Formula & Symmetry & Method & Result & measured \\
\hline
tetragonal Au1 Cu2 Sc3 & No. 123 & r²SCAN & minimum scandium–copper bond distance d_min 2.82 angstrom; minimum scandium–gold bond distance d_min 2.91 angstrom & - \\
monoclinic Ba5 In1 Te6 & No. 12 & r²SCAN+rVV10 & V_zz at the In nucleus -0.087 ×10²¹ V/m²; indium electric field gradient (EFG) asymmetry parameter 0.47; magnitude of e²qQ/h at the In site 1.62 MHz; highest zero-field quadrupole resonance frequency of the In nuclei 0.266 MHz & - \\
tetragonal Ag2 Ga1 Sc1 Se4 & No. 82 & HSE & computed smallest direct gap 2.52 eV; computed electronic band gap E_g with SOC included 2.44 eV & - \\
La3NiAl5 & P-62m & r²SCAN & Fermi-level DOS projected onto La 5d orbitals (per eV per La atom) 0.68; Fermi-level DOS projected onto La 4f orbitals (per eV per La atom) 0.058; Fermi-level DOS projected onto Ni 3d orbitals (per eV per Ni atom) 0.29; Fermi-level DOS projected onto Al 3p orbitals (per eV per Al atom) 0.37 & - \\
tetragonal Rh1 Ta2 V1 & No. 123 & r²SCAN & absorption cross section per particle volume (C_abs/V) for a small sphere immersed in water, 400 to 700 nm 13 μm²/μm³; absorption cross section per particle volume (C_abs/V) for a small sphere immersed in water, 700 to 1350 nm 3.6 μm²/μm³ & - \\
hexagonal K1 Sb1 Zn1 & No. 187 & HSE & computed smallest direct gap 1.41 eV; computed electronic band gap E_g with SOC included 1.02 eV; computed smallest direct gap including spin–orbit coupling (SOC) 1.20 eV & - \\
MoRh5Zn4 & P4/mmm & r²SCAN & elastic modulus c11 304 GPa; elastic modulus c12 148 GPa; elastic modulus c13 191 GPa; elastic modulus c33 250 GPa; elastic modulus c44 131 GPa; elastic modulus c66 110 GPa & - \\
cubic Rb2GeF6 & No. 225 & r²SCAN & ratio of bulk to shear moduli (K/G) 2.29; longitudinal wave velocity 2.91 km/s; v_t 1.53 km/s; average acoustic velocity 1.71 km/s; Debye characteristic temperature 198 K; theoretical minimum κ_L 0.50 W m-1 K-1 & - \\
rhombohedral As1 Cl6 In1 K2 & No. 146 & r²SCAN+rVV10 & formation energy -1.44 eV atom⁻¹ & - \\
tetragonal Ba1 Li2 Se4 Si1 & No. 121 & r²SCAN+rVV10 & V_zz at the Li nucleus 0.157 ×10²¹ V/m²; lithium electric field gradient (EFG) asymmetry parameter 0.00; magnitude of e²qQ/h at the Li site 0.152 MHz; highest zero-field quadrupole resonance frequency of the Li nuclei 0.076 MHz; V_zz at the Ba nucleus -2.11 ×10²¹ V/m²; barium electric field gradient (EFG) asymmetry parameter 0.00 & - \\
cubic Ag1 In1 Mg1 Pd1 & No. 216 & r²SCAN & L* 72; a* 45; b* (CIELAB color) 2; chroma C* 45 & - \\
tetragonal Au4 In2 Rb1 & No. 140 & r²SCAN & atomic volume 23.7 Å^3/atom & volume 23.06 Å³/atom (293 K, diffraction) \\